When Nb5TiC6 (C2/m) is calculated with r²SCAN, the bulk modulus is 304 GPa. We ran r2SCAN+rVV10 on SbSe2 (P-3m1) and found that its bulk modulus is 32 GPa. We ran r²SCAN on ZrCa2F8 (P-421c) and found that its bulk modulus is 54 GPa. We ran r²SCAN on NiAs-type FeSb (P63/mmc) and found that its bulk modulus is 72 GPa. When La2CuAg (Amm2) is calculated with r²SCAN, the bulk modulus is 50 GPa. When YSb3Te6 (R3m) is calculated with r2SCAN+D4, the bulk modulus is 29 GPa. We ran r²SCAN on MnBrF (Pmmn) and found that its bulk modulus is 19 GPa. When Mo3CsSe3 (P63/m) is calculated with r2SCAN+rVV10, the bulk modulus is 36 GPa. When Ru3Ta (Pm-3m) is calculated with r²SCAN, the bulk modulus is 300 GPa. We ran r²SCAN on scandium sesquitelluride (Sc2Te3) (R-3c) and found that its bulk modulus is 52 GPa. When beryllium diphosphide (BeP2) (C2/c) is calculated with r2SCAN+rVV10, the bulk modulus is 97 GPa. We ran r²SCAN on ordered Ta2.5Nb2.5Mo (P4/mmm) and found that its bulk modulus is 200 GPa. We ran r²SCAN on NaEr4Ge4 (Pnma) and found that its bulk modulus is 76 GPa. When Sb3TeS2 (P-3m1) is calculated with r2SCAN+D4, the bulk modulus is 33 GPa. When Sc4Al2O (I4/mmm) is calculated with r²SCAN, the bulk modulus is 85 GPa. We ran r2SCAN+rVV10 on Bi3Ag25O18 (P-3) and found that its bulk modulus is 91 GPa. When Ta2Nd2O7Cl2 (C2/m) is calculated with r²SCAN, the bulk modulus is 141 GPa. Experiment gives ZnCr2O4 (Fd-3m) a bulk modulus of 183.1 GPa (spinel). When zinc chromite (ZnCr2O4) (Fd-3m) is calculated with r2SCAN+U, the bulk modulus is 199 GPa. When La2PbO2 (I4/mmm) is calculated with r2SCAN+rVV10, the bulk modulus is 57 GPa. We ran r²SCAN on RhAg7 (Fm-3m) and found that its bulk modulus is 118 GPa. When thorium nitride chloride (ThNCl) (P4/nmm) is calculated with r2SCAN+rVV10, the bulk modulus is 96 GPa. When HfNb5C4 (C2/m) is calculated with r²SCAN, the bulk modulus is 234 GPa. We ran r²SCAN on AgCaGe2 (Pnma) and found that its bulk modulus is 61 GPa. When Ti6Sr2O13 (C2/m) is calculated with r²SCAN, the bulk modulus is 140 GPa.